First-principles data

SnSiO4 (space group Cmmm), Bi substituting for Si, 1 in 4 / r2SCAN meta-GGA / calculated largest energy gap near the Fermi level: 1.268 eV / calculated energy gap between occupied and unoccupied states: 0.000 eV
CdCaBaAs2 (space group Cmc21), La-on-Ba substitution (La_Ba), substituted fraction x = 1/6 / HSE06 hybrid DFT / calculated largest energy gap near the Fermi level: 1.187 eV / calculated energy gap between occupied and unoccupied states: 0.000 eV
Mg2STe (space group R3m), neutral S self-interstitial (S_i), cell size N_atoms = 64 / EV93 / calculated largest energy gap near the Fermi level: 2.236 eV / calculated energy gap between occupied and unoccupied states: 2.236 eV
RhK2CsO2 (space group I4/mmm), neutral K on the Cs site (K_Cs), cell size N_atoms = 30 / r2SCAN+D3(BJ)-ATM / calculated largest energy gap near the Fermi level: 1.673 eV / calculated energy gap between occupied and unoccupied states: 1.673 eV
GaAl5N6 (space group Amm2) / DFT-LDA / calculated largest energy gap near the Fermi level: 2.853 eV / calculated energy gap between occupied and unoccupied states: 2.853 eV
Ga5AlSb6 (space group Pmm2) / r2SCAN+D4 / calculated largest energy gap near the Fermi level: 0.601 eV / calculated energy gap between occupied and unoccupied states: 0.601 eV
FeSrO2Cl (space group C2/m), neutral H interstitial (H_i), cell size N_atoms = 30 / HSE06 hybrid DFT (remark: not the ground state) / calculated largest energy gap near the Fermi level: 1.490 eV / calculated energy gap between occupied and unoccupied states: 0.971 eV / cell spin magnetic moment: 29 μ_B / maximum site-projected spin moment: 4.045 μ_B
Zn7SSe6 (space group Imm2), neutral Zn vacancy (V_Zn) (site 3 of 4), cell size N_atoms = 28 / HSE06 hybrid DFT (remark: doubtful: the moment doesn't fit the electron count, so bands are partly filled on this k-mesh) / calculated largest energy gap near the Fermi level: 1.780 eV / calculated energy gap between occupied and unoccupied states: 0.000 eV / cell spin magnetic moment: 1 μ_B / maximum site-projected spin moment: 0.241 μ_B
wolframite-type TaScO4, Pt-on-Sc substitution (Pt_Sc), substituted fraction x = 1/4 / HSE06 hybrid DFT / calculated largest energy gap near the Fermi level: 1.413 eV / calculated energy gap between occupied and unoccupied states: 1.413 eV / cell spin magnetic moment: 1 μ_B / maximum site-projected spin moment: 0.591 μ_B
Al4In4P3As5 (space group Cm), neutral As on the Al site (As_Al) (next to 2 As and 2 P), cell size N_atoms = 32 / RS-DDH / calculated largest energy gap near the Fermi level: 0.731 eV / calculated energy gap between occupied and unoccupied states: 0.731 eV
thortveitite (Sc2Si2O7) (space group C2/m), Rh-on-Sc substitution (Rh_Sc), substituted fraction x = 1/8 / HSE06 hybrid DFT / calculated largest energy gap near the Fermi level: 4.251 eV / calculated energy gap between occupied and unoccupied states: 4.251 eV
ScInGaN3 (space group P3m1), neutral Ga vacancy (site 1 of 2), 36-atom cell / DD-r2SCANH / calculated largest energy gap near the Fermi level: 0.889 eV / calculated energy gap between occupied and unoccupied states: 0.889 eV / cell spin magnetic moment: 3 μ_B / maximum site-projected spin moment: 0.686 μ_B
AuCsS (space group Cmcm) / HSEsol / calculated largest energy gap near the Fermi level: 2.698 eV / calculated energy gap between occupied and unoccupied states: 2.698 eV
RbHgSbSe3 (space group P21/c), Al substituting for Hg, 1 in 4 / HSE06 hybrid DFT (remark: doubtful: the k-mesh, or the interpolation on it, may be too coarse) / calculated largest energy gap near the Fermi level: 1.015 eV; vs measured: undoped RbHgSbSe3 (P21/c): optical gap 1.7 eV (roughly, at an unstated temperature, by diffuse reflectance)
Hf3Sr2O8 (space group C2/m), S-on-O substitution (S_O) (site 2 of 3), substituted fraction x = 1/16 / DD-RSH-CAM / calculated largest energy gap near the Fermi level: 6.459 eV / calculated energy gap between occupied and unoccupied states: 6.459 eV
Ga2AlAs3 (space group C2221), In substituting for Ga (site 1 of 2), 1 in 8 / M06-SX / calculated largest energy gap near the Fermi level: 1.842 eV / calculated energy gap between occupied and unoccupied states: 1.842 eV
Al4In2P5As (space group P3m1) / r2SCAN0 / calculated largest energy gap near the Fermi level: 2.963 eV / calculated energy gap between occupied and unoccupied states: 2.963 eV
Ga3As2Sb (space group R3) / HSE06 hybrid DFT / calculated largest energy gap near the Fermi level: 0.459 eV / calculated energy gap between occupied and unoccupied states: 0.459 eV
SrO6Cl2 (space group Fdd2), S-on-Cl substitution (S_Cl), substituted fraction x = 1/8 / r2SCAN meta-GGA / calculated largest energy gap near the Fermi level: 2.918 eV / calculated energy gap between occupied and unoccupied states: 2.265 eV
ZnMgO2 (space group Pmm2), neutral Zn vacancy (V_Zn) (site 1 of 3), cell size N_atoms = 32 / r2SCAN meta-GGA / calculated largest energy gap near the Fermi level: 1.972 eV / calculated energy gap between occupied and unoccupied states: 0.023 eV; vs measured: Mg0.5Zn0.5O (alloy): band gap 4.5 eV (film)
tetragonal HfSrO3 (space group I4/mcm) / RS-DDH / calculated largest energy gap near the Fermi level: 6.441 eV / calculated energy gap between occupied and unoccupied states: 6.441 eV; vs measured: HfSrO3 (cubic perovskite, Pm-3m): band gap 6.1 eV
Hf4Ba5S13 (space group I4/mmm) / TM / calculated largest energy gap near the Fermi level: 0.734 eV / calculated energy gap between occupied and unoccupied states: 0.734 eV
SnGe2Si5 (space group P-42m), Sb substituting for Sn, 1 in 4 / HSE06 hybrid DFT / calculated largest energy gap near the Fermi level: 0.554 eV / calculated energy gap between occupied and unoccupied states: 0.000 eV
orthorhombic CdP2 / HSE06 hybrid DFT / calculated largest energy gap near the Fermi level: 2.105 eV / calculated energy gap between occupied and unoccupied states: 2.105 eV; vs measured: CdP2 (phase not stated): band gap 2.02 eV
Al3GaInP5 (space group P1), neutral Al vacancy (V_Al) (site 2 of 3), cell size N_atoms = 40 / MGGAC / calculated largest energy gap near the Fermi level: 1.272 eV / calculated energy gap between occupied and unoccupied states: 0.539 eV
NbLaBa2O6 (space group C2/m), Lu-on-La substitution (Lu_La), substituted fraction x = 1/4 / HSE06 hybrid DFT / calculated largest energy gap near the Fermi level: 4.576 eV / calculated energy gap between occupied and unoccupied states: 4.576 eV
RuY3O7 (space group C2221), Co-on-Ru substitution (Co_Ru), substituted fraction x = 1/4 / r2SCAN meta-GGA (remark: not the ground state) / calculated largest energy gap near the Fermi level: 0.327 eV / calculated energy gap between occupied and unoccupied states: 0.162 eV
triclinic CaGe2O5 / HSE06 hybrid DFT / calculated largest energy gap near the Fermi level: 4.626 eV / calculated energy gap between occupied and unoccupied states: 4.626 eV
CuKH2 (space group I-42d), neutral H vacancy (V_H), cell size N_atoms = 32 / WC / calculated largest energy gap near the Fermi level: 0.890 eV / calculated energy gap between occupied and unoccupied states: 0.000 eV
SnHfS4 (space group P3m1) / r2SCAN+rVV10 / calculated largest energy gap near the Fermi level: 1.431 eV / calculated energy gap between occupied and unoccupied states: 1.431 eV
GaAl3PAs3 (space group Pmm2), neutral P-on-Ga antisite, 32-atom cell / PBEsol+D3(BJ) / calculated largest energy gap near the Fermi level: 0.321 eV / calculated energy gap between occupied and unoccupied states: 0.149 eV
Al2GaBAs4 (space group R3m), Si-on-Ga substitution (Si_Ga), substituted fraction x = 1/4 / HSE06 hybrid DFT / calculated largest energy gap near the Fermi level: 1.086 eV / calculated energy gap between occupied and unoccupied states: 0.000 eV